MgZr2Au (space group P4mm)
functional: r²SCAN
ρ: 7.937 g/cc
avg. NN distance rNN: 2.934 angstrom
lattice parameter a: 3.227 angstrom
cell parameter along the c axis: 8.109 angstrom
⟨d⟩ from the Au site to its 8 NNs: 2.892 angstrom

InGa5BN7 (space group R3m, rhombohedral)
functional: r²SCAN
ρ: 6.070 g/cc
avg. NN distance rNN: 1.867 angstrom
lattice parameter a: 3.157 angstrom
cell parameter along the c axis: 54.43 angstrom
mean distance between the N site and its first-shell neighbors: 1.940 angstrom

MgHg2ZnSe4 (space group R3m, rhombohedral)
functional: HSE06
ρ: 6.191 g/cc
avg. NN distance rNN: 2.564 angstrom
lattice parameter a: 4.247 angstrom
cell parameter along the c axis: 41.57 angstrom
⟨d⟩ from the Se site to its 4 NNs: 2.602 angstrom

CsBr (space group P63/mmc, hexagonal), initial symmetry P63/mmc
functional: r²SCAN
ρ: 3.643 g/cc
avg. NN distance rNN: 3.652 angstrom
lattice parameter a: 5.018 angstrom
cell parameter along the c axis: 8.895 angstrom
shortest interatomic distance involving Cs: 3.652 angstrom
lab value: CsBr (CsCl type, Pm-3m): density = 4.438 g/cm³

BaMgH2O2At2 (space group Cm)
functional: HSE06
ρ: 5.173 g/cc
avg. NN distance rNN: 1.787 angstrom
lattice parameter a: 13.96 angstrom
cell parameter along the b axis: 4.317 angstrom
cell parameter along the c axis: 6.876 angstrom
conventional unit cell angle β: 107.5 degrees

RhCuAl2 (space group P4/mmm)
functional: PBEsol
ρ: 7.008 g/cc
avg. NN distance rNN: 2.569 angstrom
lattice parameter a: 4.188 angstrom
cell parameter along the c axis: 2.977 angstrom
⟨d⟩ from the Cu site to its 8 NNs: 2.569 angstrom

MgHfN2 (space group I41/amd, tetragonal)
functional: r²SCAN
ρ: 8.662 g/cc
avg. NN distance rNN: 2.190 angstrom
lattice parameter a: 4.406 angstrom
cell parameter along the c axis: 9.118 angstrom
shortest interatomic distance involving Mg: 2.205 angstrom

Y2Ir2Cd (space group Immm, orthorhombic)
functional: r²SCAN
ρ: 10.48 g/cc
avg. NN distance rNN: 2.730 angstrom
lattice parameter a: 4.395 angstrom
cell parameter along the b axis: 5.918 angstrom
cell parameter along the c axis: 8.216 angstrom
⟨d⟩ from the Cd site to its 4 NNs: 2.786 angstrom

Sn7C (space group P-43m, cubic)
functional: r²SCAN
ρ: 5.883 g/cc
avg. NN distance rNN: 2.507 angstrom
lattice parameter a: 6.197 angstrom
average distance d_avg from C to the 4 nearest atoms: 2.314 angstrom
average distance d_avg from Sn to the 4 nearest atoms: 2.754 angstrom

Y4N2BrCl5 (space group Cm, monoclinic)
functional: r²SCAN
ρ: 3.789 g/cc
avg. NN distance rNN: 2.518 angstrom
lattice parameter a: 15.85 angstrom
cell parameter along the b axis: 3.842 angstrom
cell parameter along the c axis: 10.67 angstrom
conventional unit cell angle β: 120.1 degrees

HgZn3Se3Te (space group P3m1, trigonal)
functional: r²SCAN
ρ: 6.120 g/cc
avg. NN distance rNN: 2.509 angstrom
lattice parameter a: 4.163 angstrom
cell parameter along the c axis: 13.76 angstrom
⟨d⟩ from the Hg site to its 4 NNs: 2.642 angstrom

P3S3O2 (space group I4/mmm, tetragonal)
functional: r2SCAN+D3(BJ)
ρ: 3.254 g/cc
avg. NN distance rNN: 2.092 angstrom
lattice parameter a: 3.428 angstrom
cell parameter along the c axis: 38.41 angstrom
mean distance between the P site and its first-shell neighbors: 2.160 angstrom

Heusler HfCu2Al
functional: r²SCAN
ρ: 9.449 g/cc
avg. NN distance rNN: 2.667 angstrom
lattice parameter a: 6.160 angstrom
⟨d⟩ from the Hf site to its 8 NNs: 2.667 angstrom
lab value: a = 6.172 Å

TaWIr10 (space group C2/m)
functional: r²SCAN
ρ: 21.77 g/cc
avg. NN distance rNN: 2.698 angstrom
lattice parameter a: 7.755 angstrom
cell parameter along the b axis: 7.774 angstrom
cell parameter along the c axis: 6.104 angstrom
conventional unit cell angle β: 108.5 degrees

Hg2Mg4S3Se3 (space group P3m1, trigonal)
functional: HSE06
ρ: 4.505 g/cc
avg. NN distance rNN: 2.506 angstrom
lattice parameter a: 4.180 angstrom
cell parameter along the c axis: 20.26 angstrom
⟨d⟩ from the Mg site to its 4 NNs: 2.532 angstrom

In2SnTe3S2 (space group P1, triclinic)
functional: PBEsol
ρ: 4.584 g/cc
avg. NN distance rNN: 2.599 angstrom
lattice parameter a: 6.815 angstrom
cell parameter along the b axis: 7.089 angstrom
cell parameter along the c axis: 7.280 angstrom
average distance d_avg from S to the 2 nearest atoms: 2.495 angstrom

LaPt2Al3 (space group P6/mmm, hexagonal)
functional: r²SCAN
ρ: 9.088 g/cc
avg. NN distance rNN: 2.730 angstrom
lattice parameter a: 5.541 angstrom
cell parameter along the c axis: 4.192 angstrom
⟨d⟩ from the La site to its 18 NNs: 3.382 angstrom

ScPSe (space group I4/mmm, tetragonal)
functional: PBEsol
ρ: 4.894 g/cc
avg. NN distance rNN: 2.627 angstrom
lattice parameter a: 3.560 angstrom
cell parameter along the c axis: 16.59 angstrom
⟨d⟩ from the P site to its 4 NNs: 2.517 angstrom

Nb3MoC2N2 (space group Pmm2, orthorhombic)
functional: r²SCAN
ρ: 8.107 g/cc
avg. NN distance rNN: 2.154 angstrom
lattice parameter a: 3.147 angstrom
cell parameter along the b axis: 4.386 angstrom
cell parameter along the c axis: 6.331 angstrom
⟨d⟩ from the Mo site to its 6 NNs: 2.242 angstrom

Pt4Ge4TeS3 (space group R3, rhombohedral)
functional: r²SCAN
ρ: 9.877 g/cc
avg. NN distance rNN: 2.418 angstrom
lattice parameter a: 8.576 angstrom
cell parameter along the c axis: 10.25 angstrom
average distance d_avg from Te to the 4 nearest atoms: 2.586 angstrom
average distance d_avg from S to the 4 nearest atoms: 2.485 angstrom

YBiO2Se (space group Cmcm, orthorhombic)
functional: HSE06
ρ: 7.604 g/cc
avg. NN distance rNN: 2.458 angstrom
lattice parameter a: 5.442 angstrom
cell parameter along the b axis: 12.07 angstrom
cell parameter along the c axis: 5.435 angstrom
average distance d_avg from Bi to the 4 nearest atoms: 2.266 angstrom

WMo2 (space group Cmme, orthorhombic)
functional: r²SCAN
ρ: 13.22 g/cc
avg. NN distance rNN: 2.727 angstrom
lattice parameter a: 3.158 angstrom
cell parameter along the b axis: 4.474 angstrom
cell parameter along the c axis: 13.36 angstrom
⟨d⟩ from the W site to its 14 NNs: 2.919 angstrom

CaCu4Zn2 (space group I4/mmm, tetragonal)
functional: r²SCAN
ρ: 6.912 g/cc
avg. NN distance rNN: 2.504 angstrom
lattice parameter a: 6.405 angstrom
cell parameter along the c axis: 4.979 angstrom
⟨d⟩ from the Cu site to its 11 NNs: 2.702 angstrom

TiMo2Sb (space group Ama2, orthorhombic)
functional: r²SCAN
ρ: 9.084 g/cc
avg. NN distance rNN: 2.607 angstrom
lattice parameter a: 5.127 angstrom
cell parameter along the b axis: 7.181 angstrom
cell parameter along the c axis: 7.180 angstrom
⟨d⟩ from the Mo site to its 14 NNs: 2.959 angstrom